When hexagonal close-packed Al is calculated with rSCAN, the V/N is 16.1 Å^3/atom. Experimentally, Al (Fm-3m) has a volume of 16.41 Å³/atom (diffraction).
We ran r2SCAN on Th2InH4 in I4/mcm, tetragonal and found that its V/N is 14.2 Å^3/atom.
We ran PBE on Ba2SrHf3O9 in Cmmm, orthorhombic and found that its V/N is 14.7 Å^3/atom.
When AgCuCl2 in R3m, rhombohedral is calculated with AM05, the V/N is 21.8 Å^3/atom.
We ran r2SCAN on stannite Cu2CdSiTe4 in I-42m (at 8 GPa) and found that its V/N is 24.9 Å^3/atom.
When Ge2BiSb3Te8 in Cm, monoclinic (-2.4% uniaxial strain parallel to [100]) is calculated with MACE-MPA-0 (machine-learned potential), the V/N is 33.8 Å^3/atom.
When cubic PbHfO3 (at 6 GPa) is calculated with PBEsol, the V/N is 13.6 Å^3/atom. As measured, PbHfO3 (Pbam) at ambient pressure has a volume of 13.97 Å³/atom (diffraction).
When In3Ga3WO12 in R3, rhombohedral is calculated with LDA, the V/N is 11.1 Å^3/atom.
When Gd2AuSn4 in P-4m2, tetragonal (-2.4% uniaxial strain parallel to [100]) is calculated with SevenNet-l3i5 (machine-learned potential), the V/N is 27.1 Å^3/atom.
When TiGe in P63/mmc, hexagonal is calculated with rSCAN, the V/N is 21.3 Å^3/atom.
When Al2AsSb in R3m, rhombohedral is calculated with SevenNet-0 (machine-learned potential), the V/N is 26.6 Å^3/atom.
When K2TaCl6 in Fm-3m, cubic (+2% uniaxial strain parallel to [110]) is calculated with PET-MAD-S 1.6 (machine-learned potential), the V/N is 27.2 Å^3/atom. Experimentally, unstrained K2TaCl6 (Fm-3m) has a volume of 27.72 Å³/atom (293 K, diffraction).